rutile TiO2 in P42/mnm, -3% biaxial strain in the (001) plane | HSEsol | theoretical lowest direct bandgap 3.357 eV [measured: unstrained TiO2 (rutile, P42/mnm): smallest direct gap = 3.2 eV]
MgSiN2 in P3m1 | GW (G0W0@LDA) | theoretical lowest direct bandgap 2.918 eV [measured: MgSiN2 (Pna21): smallest direct gap = 6.35 eV (film, optical transmittance)]
Cs2TeSe2 in Cmc21, -0.8% uniaxial strain along [010] | GLLB-SC | theoretical lowest direct bandgap 1.774 eV
NbPO5 in P4/nmm, -3% biaxial strain in the (001) plane, other dimensions held | r²SCAN | theoretical lowest direct bandgap 4.142 eV